CaCr2B6 in Immm
functional: PBEsol+DMFT
max. long-lived d moment (PM state): 0.238 Bohr magnetons
largest equal-time local magnetic moment of any d shell: 1.884 Bohr magnetons
m*/m_band: 1.204

(110) La3RhAu surface in Cmcm, no. 63, 11.7 Å film
functional: HSE06
work function Φ: 2.8 eV

HfCuZn in P-62m, (10-10) surface, 17.5 Å film
functional: vdW-DF3-opt2
remark: doubtful: it includes the strain energy of another functional's geometry
surface energy σ: 2.4 J m⁻²

CoPtNi2Al4 in I4/mmm, no. 139, neutral Al vacancy, 32-atom cell, from the pure elements
functional: LDA
remark: doubtful: it includes the strain energy of another functional's geometry
formation energy: 2.5 eV

thortveitite-type Sc2Ge2O7 in C2/m, Cr substituting for Ge, 1 in 6
functional: r2SCAN
net magnetic moment of the simulation cell (spin only): 2 Bohr magnetons
highest spin moment of any atom: 1.636 Bohr magnetons

CaNbSi2O7 in C2
functional: r2SCAN
cell parameter a: 6.797 Å
lattice constant b: 8.610 Å
c-axis length: 4.631 Å

Rh3CoGa4 in P4/mmm
functional: PBEsol
DOS within ~0.4 eV of E_F: 0.408 states/eV per atom
spin polarization near the Fermi level: 4.08 %
highest spin moment of any atom: 0.434 Bohr magnetons

YbRu2P2 in I4/mmm, no. 139, neutral P-on-Ru antisite defect, 25-atom cell, from the pure elements
functional: r2SCAN
remark: doubtful
formation energy: 3.4 eV

Sc4GaTe2Se in P2/m, no. 10, neutral Te self-interstitial, 32-atom cell
functional: MS-PBEl
remark: doubtful: a label or description may not fit the structure that was computed
DOS within ~0.4 eV of E_F: 0.449 states/eV per atom

(110) Sc5Pd4Zn surface in P4/mmm, no. 123, 9.2 Å film
functional: r2SCAN+rVV10
work function Φ: 3.7 eV

V5Ge in Cmmm, no. 65
functional: HSE06
remark: doubtful: it includes the strain energy of another functional's geometry
E_f: -0.3 eV per atom

(001) CrPd2Au6 surface in C2/m, no. 12, 12.1 Å film
functional: TM
remark: not the ground state
work function Φ: 5.1 eV

(100) WMnNi2 surface in I4/mmm, no. 139, 3.5 Å film
functional: PBEsol+DMFT
max. long-lived d moment (PM state): 3.559 Bohr magnetons
largest equal-time local magnetic moment of any d shell: 3.723 Bohr magnetons

(110) Ba2Ir3O8 surface in C2/m, no. 12, 5.6 Å film
functional: HSE06
calculated bandgap: 0.0 eV

Fe5Al3B2 in P4/mbm
functional: HSE06
remark: doubtful
E_f: 0.0 eV per atom

Hf3RhCo2Al3 in P-62m, (10-10) surface, 11.9 Å film
functional: HSE12s
remark: doubtful: it includes the strain energy of another functional's geometry
surface energy σ: 2.4 J m⁻²

WSSe in Pm
functional: TASK
calculated bandgap: 1.3 eV
measured: WSSe (P3m1): optical gap 1.89 eV (film, 1 layer, 4 K, reflectance contrast and photoluminescence)

InGaSb2 in Pm, no. 6, neutral Sb vacancy (site 2 of 6), 24-atom cell, from the pure elements
functional: r2SCAN
formation energy: 2.4 eV

Sc5Ga2Si in Fmmm, no. 69, neutral Sc-on-Ga antisite defect, 32-atom cell
functional: HISS
DOS within ~0.4 eV of E_F: 0.605 states/eV per atom

Ga3Al3P4As2 in P-4m2, no. 115
functional: BEEF-vdW
calculated largest energy gap near the Fermi level: 1.524 eV
calculated E_gap (HOMO-LUMO): 1.524 eV

Ta6NbVC4 in P3m1, no. 156, W at the vanadium position, 1 in 4
functional: rev-vdW-DF2
calculated E_gap (HOMO-LUMO): 0.000 eV

Ta3Cr5N4 in P4mm, no. 99
functional: r2SCAN
remark: doubtful
cell parameter a: 2.997 Å
c-axis length: 14.64 Å

TaTiV3Cu in R3m, no. 160
functional: PET-OMAD-S (machine-learned potential)
ΔE_mix vs. R-3m Ti2V3Cu and R-3m Ta2V3Cu: 2.350 meV/atom

Mg3Ir2Ag, (110) film, about 11 Å thick (on the ordered crystal's own axes), with Au for the outermost Ag
functional: HISS
remark: doubtful: the k-mesh, or the interpolation on it, may be too coarse
work function Φ: 4.4 eV

Hf2RhAu3 in P4mm, no. 99, neutral Rh vacancy, 24-atom cell, from the pure elements
functional: MACE-MPA-0 (machine-learned potential)
formation energy: 2.0 eV

LaAuZnAs2 in P3m1, no. 156
functional: vdW-DF-C09
DOS within ~0.4 eV of E_F: 0.112 states/eV per atom

Ga2Al3BAs6 in Pm, no. 6
functional: DD-RSH-CAM
calculated largest energy gap near the Fermi level: 1.214 eV
calculated E_gap (HOMO-LUMO): 1.214 eV

Y6SiS5 in C2/m, no. 12, Bi at the Y position (site 1 of 2), 1 in 18
functional: HISS
DOS within ~0.4 eV of E_F: 0.281 states/eV per atom

KCr3S5 in C2/m, neutral Cr vacancy (site 4 of 4), 36-atom cell
functional: AM05
remark: not the ground state
net magnetic moment of the simulation cell (spin only): 30 Bohr magnetons
highest spin moment of any atom: 2.821 Bohr magnetons

scheelite-type BaWO4 in I41/a, Rb substituting for Ba, 1 in 4
functional: LDA
remark: doubtful: it includes the strain energy of another functional's geometry
substitution energy E_sub: 5.7 eV

Au2SnSb in R-3m, no. 166
functional: PET-OMAD-S (machine-learned potential)
E_f: 0.0 eV per atom

(11-20) Co4PtNi2 surface in R3m, no. 160, 3.8 Å film
functional: r2SCAN
surface energy σ: 2.2 J m⁻²